Calculated properties

Within DFT (PBE), TiAg3 in P4/mmm is found to have an energy of formation of 0.04 eV/atom.
Within DFT (PBE), CRuTi₂ in No. 194 is found to have a density of states within about 0.2 eV of the Fermi level of 0.692 states/eV per atom.
anti-NiAs-type niobium mononitride was studied in DFT (r2SCAN), where its resistivity from phonons at 300 K (in the basal plane) equals 19.65 μΩ cm, its resistivity from phonons at 300 K (along c) equals 15.68 μΩ cm, its electron-phonon coupling constant λ equals 0.184 and its electrons' mean free path at 300 K equals 15.44 nm. In experiments on NbN (fcc, Fm-3m), the resistivity is 78 μΩ cm. In experiments on NbN (phase not stated), the resistivity is 78 μΩ cm and the electron–phonon coupling constant is 0.95 (femtosecond pump-probe reflectivity).
L12 Pd₃Sc in No. 221 was studied in DFT (PBEsol) (remark: without LO-TO splitting), where its top optical phonon equals 216 cm-1.
Within DFT (PBEsol), ThCr2Si2-type Ir₂LaSi₂ is found to have a bulk modulus of 165 GPa.
Within GW (G0W0@PBEsol), rock-salt BaSe in Fm-3m (at 8 GPa) is found to have a calculated smallest direct gap of 2.749 eV. Experimentally, BaSe (NaCl type, Fm-3m) at ambient pressure has a smallest direct gap of 3.66 eV (single crystal, 2 K, direct gap at X point).
beryllium telluride in No. 216 ((001) biaxial strain, ε_∥ = +1.6%, ε_⊥ = 0) was studied in PBEsol+D3, where its energy relative to the unstrained cell equals 4.545 meV/atom and its mean in-plane stress, positive in tension equals 2.102 GPa.
Within DFT-LDA, C₂InSc₆Sn in No. 225 is found to have a calculated band gap of 0.00 eV.
Within DFT (PBE), B1 lithium fluoride (at a pressure of 15 GPa) is found to have a bulk modulus of 125 GPa. As measured, LiF (cubic, Fm-3m) at ambient pressure has a bulk modulus of 67 GPa (polycrystal, 293 K).
Within DFT (PBEsol), PbS₂SeZn₂ in No. 119 is found to have a volume of 24.7 Å³/atom.
Within DFT (PBEsol), CN₂NbTi₂ in No. 139 is found to have an elastic constant C33 of 685.8 GPa, an elastic constant C44 of 167.5 GPa, a Drude plasma energy (mean over directions) of 6.478 eV, a Drude plasma energy (in the basal plane) of 7.339 eV, a Drude plasma energy (along c) of 4.265 eV and a resistivity times mean free path, ρλ (mean over directions) of 8.255 10⁻¹⁶ Ω m².
rock-salt strontium telluride in No. 225 was studied in TPSS, where its volume equals 37.9 Å³/atom.
Within DFT (PBEsol), AuCu3-type In₃Y is found to have a Poisson's ratio (Hill average) of 0.291, a longitudinal speed of sound in a polycrystal of 3.697 km/s, a transverse speed of sound in a polycrystal of 2.007 km/s and an elastic Debye temperature of 231.7 K.
ScAgSe2 in P-3m1 (-0.75% biaxial strain in the (0001) plane) was studied in PET-OMAD-S (machine-learned potential), where its volume equals 20.6 Å³/atom.
galena (lead(II) sulfide) (+1.5% biaxial strain parallel to (111)) was studied in WC, where its energy relative to the unstrained cell equals 2.948 meV/atom and its mean in-plane stress, positive in tension equals 1.210 GPa.
CaGaHSi in No. 156 was studied in DFT (PBEsol) (remark: without LO-TO splitting), where its top optical phonon equals 1153 cm-1.
Ag₃Pd in No. 221 was studied in PET-OMAD-S (machine-learned potential), where its volume equals 16.0 Å³/atom.
Within DFT (PBEsol), CN₂Nb₂W in No. 187 (remark: without LO-TO splitting) is found to have a top optical phonon of 692 cm-1.
Within DFT-LDA, potassium lanthanum sulfide in No. 166 is found to have a volume of 27.1 Å³/atom. In experiments on it, the volume is 28.79 Å³/atom (300 K, diffraction).
Within DFT (PBEsol), GeC in R-3m (+2.4% uniaxial strain along [0001], other dimensions held) is found to have a mean distance to the nearest neighbour of 1.788 Å, a shortest distance from Ge to its first shell of neighbours of 2.003 Å and a longest distance from Ge to its first shell of neighbours of 2.003 Å.
Within DFT (PBEsol), lithium gallium sulfide in No. 122 is found to have a long-wavelength refractive index (mean over directions) of 2.240 and a birefringence (extraordinary less ordinary index) of 0.070.
rock-salt titanium monoboride in No. 225 was studied in PET-OMAD-S (machine-learned potential), where its shear modulus (Hill average) equals 65.44 GPa, its Young's modulus (Hill average) equals 173.9 GPa, its elastic constant C11 equals 404.0 GPa, its elastic constant C12 equals 52.16 GPa, its elastic constant C44 equals 28.77 GPa and its Poisson's ratio (Hill average) equals 0.329. When TiB (Pnma) is measured, the Young's modulus is 467 GPa.
hcp osmium (+1.6% biaxial strain parallel to (0001)) was studied in DFT (PBE), where its volume equals 14.7 Å³/atom. In experiments on unstrained Os (P63/mmc), the volume is 13.98 Å³/atom (diffraction).
Within PBEsol+SOC, N₂Ti₂VZr in No. 38 is found to have a density of states within about 0.2 eV of the Fermi level of 0.563 states/eV per atom.
Within DFT (r2SCAN), AlIn₂N₂P in No. 119 is found to have a density of 5.379 g/cm³, a mean distance to the nearest neighbour of 2.133 Å, a lattice constant a of 3.627 Å, a lattice constant c of 14.81 Å and a mean distance from the In site to its 4 nearest neighbours of 2.331 Å.
C15 CaPt₂ in No. 227 was studied in DFT (PBEsol), where its volume equals 18.3 Å³/atom.
D022 niobium trialuminide in No. 139 (at a pressure of 15 GPa) was studied in DFT (PBEsol) (remark: doubtful), where its resistivity from phonons at 300 K (in the basal plane) equals 14.14 μΩ cm, its resistivity from phonons at 300 K (along c) equals 11.96 μΩ cm, its electron-phonon coupling constant λ equals 0.033 and its electrons' mean free path at 300 K equals 65.94 nm.
Within DFT (PBEsol), antifluorite sodium telluride (-3% strain applied along the [001] axis) is found to have a calculated smallest direct gap of 1.986 eV.
Within rVV10, LiZnPS4 in I-4 is found to have a calculated band gap of 2.61 eV. Experiment gives LiZnPS4 (I-4) an optical gap of 3.38 eV (at an unstated temperature).
hafnium dichloride in No. 225 was studied in DFT (r2SCAN), where its density equals 6.930 g/cm³, its mean distance to the nearest neighbour equals 2.687 Å, its lattice constant a equals 6.206 Å and its mean distance from the Cl site to its 6 nearest neighbours equals 2.826 Å.
B1 barium sulphide was studied in DFT (r2SCAN), where its volume equals 33.4 Å³/atom. In experiments on it, the volume is 32.58 Å³/atom (diffraction).
Within TPSS, Al₂GaN₃ in No. 139 is found to have a volume of 8.8 Å³/atom.